Computed values

TeSeF (P-1) | rVV10 | B_0 31 GPa
orthorhombic yttrium indium oxide | DFT-PBEsol | electron effective mass m* 0.38 m_0
Hf4C3N (P4/mmm), (110) surface, 9.2 Å film | rev-vdW-DF2 | theoretical energy gap 0.00 eV
Ir2MgAl (P4/mmm) | MACE-MPA-0 (machine-learned potential) | B_0 203 GPa
MgZrCu4 (F-43m), neutral antisite Mg on the Zr sublattice (Mg_Zr), 24-atom cell | DFT-r2SCAN | mean outward relaxation of the nearest neighbours around the defect -0.004 Å | maximum atomic displacement in the host lattice 0.078 Å
CdGa2SnO6 (C2/c) | DFT (LDA) | electron effective mass m* 0.23 m_0
VHfTaC3(100) (I4mm), 9.4 Å film | DFT-HSE06 | density of states N(E) averaged over approximately E_F ± 0.2 eV 0.254 states/eV per atom
BaSrAu4(100) (Immm), 9.5 Å film | BEEF-vdW | electron work function 3.54 eV
LaIrRhSb2(100) (P4/nmm), 6.8 Å film | r2SCAN+SOC | density of states N(E) averaged over approximately E_F ± 0.2 eV 0.737 states/eV per atom
SrAu2SnS4(010) (I222), 15.2 Å film | DFT-r2SCAN | valence band maximum below the vacuum level 5.69 eV
Rb5AgAs2 (R-3m) | MS1 | reciprocal of the direction-averaged inverse hole effective mass 1.365 m_0
A15 Ta3Sn, Al incorporated on the Sn sublattice (Al_Sn), 1 in 16 | r2SCAN+SOC | density of states N(E) averaged over approximately E_F ± 0.4 eV 0.947 states/eV per atom
BaFe2F8 (C2), neutral Fe vacancy, 33-atom cell | DFT-r2SCAN (remark: doubtful: the cell isn't fully relaxed) | total magnetization of the cell 2 Bohr magnetons | max. atomic spin moment m_s 4.055 Bohr magnetons
HgZn2S3(110) (P21), 11.4 Å film | DFT-HSE06 | theoretical minimum direct band gap 2.620 eV
BiSeCl (Pnma) | r2SCAN+D3(BJ) | reciprocal of the direction-averaged inverse hole effective mass 1.204 m_0
HgSnS(11-20) (P3m1), 5.9 Å film | DFT-HSE06 | theoretical energy gap 1.79 eV
In6P5As (C2) | DFT-PBEsol | electron effective mass m* 0.03 m_0
Heusler MnRu2Sb | TM | density of states N(E) averaged over approximately E_F ± 0.4 eV 0.559 states/eV per atom | spin polarization P close to the Fermi level 91.85 % | max. atomic spin moment m_s 3.485 Bohr magnetons [experiment: ordered moment = 4.4 μB (for Mn, neutron diffraction)]
iron (Fe) (P6/mmm), (10-10) slab, 4.5 Å film | DFT (LDA) | density of states N(E) averaged over approximately E_F ± 0.2 eV 1.568 states/eV per atom | spin polarization P close to the Fermi level -21.28 % | max. atomic spin moment m_s 2.530 Bohr magnetons
scandium(III) selenide (Sc2Se3) (R-3m), nanosheet, 2 layers | r2SCAN+rVV10 | electron affinity 4.92 eV
Hf3Zr2S6Te4 (Cm) | rev-vdW-DF2 (remark: doubtful: it includes the strain energy of another functional's geometry) | E_f -1.39 eV atom⁻¹
Cd5S2SeTe2 (Cm), neutral antisite Se on the S sublattice (Se_S) (site 1 of 2), 30-atom cell, from the pure elements | DFT-r2SCAN | ΔE_f 0.08 eV
Mg3Rh3Ge (R-3m), In incorporated on the Mg sublattice (In_Mg), 1 in 12 | OFR2 | density of states N(E) averaged over approximately E_F ± 0.4 eV 0.280 states/eV per atom
Fe4Co2SnSi (P-4m2), Ge incorporated on the Sn sublattice (Ge_Sn), 25% Ge | DFT-r2SCAN | density of states N(E) averaged over approximately E_F ± 0.4 eV 0.612 states/eV per atom | spin polarization P close to the Fermi level -36.66 % | total magnetization of the cell 47.56 Bohr magnetons | max. atomic spin moment m_s 2.938 Bohr magnetons